[DFT (PBE)] FeVB2 (space group Amm2): average volume per atom = 8.6 A^3/atom
[DFT (PBE)] Na3SbSe3S (space group R3m): compression modulus = 18 GPa
[DFT-LDA] Sn2Ge4TeSe5 (space group P1) (remark: doubtful: it includes the strain energy of another functional's geometry): energy relative to the composition-weighted average of SnGe2Te3 and SnGe2Se3 in their Cm forms = 5.234 meV/atom
[DFT-LDA] MoW3S2Se6 (space group P3m1), Cl_{S} center (next to 3 Mo), on 1 of 6 sublattice sites (remark: doubtful: it includes the strain energy of another functional's geometry): ΔE_sub = 0.92 eV
[DFT (PBEsol)] AlGaNP (space group Pmm2), O_{P} center, 12.5% O doping: density of states within about 0.4 eV of the Fermi energy = 0.083 states/eV per atom
[r2SCAN meta-GGA] ordered SrTe0.75S0.25 (space group Pm-3m): one-third of the trace of the high-frequency dielectric tensor = 5.074, direction-averaged n(0) = 2.252, linear birefringence (e-ray index minus o-ray index) = 0.000
[PBE+D3] CaMg (space group Cmmm), (100) surface, 3.9 Å film: density of states within about 0.2 eV of the Fermi energy = 0.916 states/eV per atom
[DFT (PBE)] FePt (space group C2/m), neutral V_{Pt} center, periodic cell with 32 atoms: density of states within about 0.4 eV of the Fermi energy = 0.978 states/eV per atom, spin polarisation of the electronic states near the Fermi level = -55.47 %, total spin moment per cell = 50.72 μB, largest on-site spin moment = 2.979 μB
[DFT (PBE)] SnCdCu2 (space group P-6m2): average volume per atom = 19.1 A^3/atom
[PET-OMat-S (machine-learned potential)] PtNi (space group R-3m), (11-20) face, 8.0 Å thick: surface energy per unit area = 2.28 J m-2
[DFT (PBE)] tungsten disulfide (WS2), Se_{S} center in a sheet, on 1 of 24 sublattice sites (remark: doubtful): conduction band minimum below the vacuum level = 3.85 eV
[PBE0] Y2ScInN4 (space group I4/mmm): theoretical minimum direct energy gap = 2.060 eV
[DFT (PBE)] HfTa2NbC3 (space group R3m), neutral Ta vacancy (6-fold site), 28-atom cell: mean radial shift ⟨Δr⟩ of the defect's first neighbours (negative if inward) = 0.063 Å, maximum host-atom displacement Δr_max = 0.094 Å
[DFT (PBE)] Pb4SeS3 (space group Pm-3m), neutral Se-on-Pb antisite (next to 4 S and 2 Se), 32-atom cell: mean radial shift ⟨Δr⟩ of the defect's first neighbours (negative if inward) = 0.032 Å, maximum host-atom displacement Δr_max = 0.361 Å
[rev-vdW-DF2] TiSnS2Se2 (space group Cm): theoretical band gap = 0.00 eV
[DFT (PBEsol)] CoF2 (space group P42/mnm), In substituting for Co, 1 in 8 (remark: doubtful: the moment doesn't fit the electron count, so bands are partly filled on this k-mesh): theoretical HOMO-LUMO gap = 0.000 eV
[r2SCAN+rVV10] W2Ti (space group Fmmm), (100) face, 7.9 Å thick: density of states within about 0.2 eV of the Fermi energy = 0.854 states/eV per atom
[DFT-LDA] alpha-silicon nitride, Al_{Si} center (site 2 of 2), on 1 of 12 sublattice sites (remark: doubtful: it includes the strain energy of another functional's geometry): ΔE_sub = 1.56 eV
[HSE06 hybrid DFT] ordered Sn0.5Si0.5C (space group P3m1), P_{Si} center (site 1 of 2), on 1 of 8 sublattice sites (remark: doubtful): total spin moment per cell = 0.500 μB, largest on-site spin moment = 0.012 μB
[DFT (PBEsol)] calcium orthostannate (Ca2SnO4) (space group Pbam): cell length a = 5.737 Å, lattice parameter b = 9.668 Å, length of lattice vector c = 3.264 Å, crystallographic density Dx = 4.821 g/cm3, mean nearest-neighbour distance = 2.154 Å, closest atom–atom distance = 2.032 Å; vs observed: a = 5.754, b = 9.702, c = 3.266 Å (diffraction, on the paper's own axes)
[DFT (PBE)] B1 vanadium carbide, Ti_{V} center, 6.25% Ti doping: density of states within about 0.4 eV of the Fermi energy = 0.512 states/eV per atom
[PBE+D3] ordered In0.25Al0.75N (space group P3m1), neutral V_{In} center, periodic cell with 32 atoms (remark: doubtful: the moment doesn't fit the electron count, so bands are partly filled on this k-mesh): total spin moment per cell = 2.266 μB, largest on-site spin moment = 0.528 μB
[r2SCAN meta-GGA] Nb2PdS3Se3, neutral V_{Nb} center (next to 4 S and 3 Se) in a sheet, periodic cell with 27 atoms: separation of the outermost nuclei along the surface normal = 3.423 Å, mean radial shift ⟨Δr⟩ of the defect's first neighbours (negative if inward) = 0.038 Å, maximum host-atom displacement Δr_max = 1.544 Å
[DFT (PBE)] SnZr2HfO8 (space group P-1): mh* (harmonic average over directions) = 1.921 m0, energy relative to the composition-weighted average of HfZr3O8 and HfSn3O8 in their C2/m forms = 13.50 meV/atom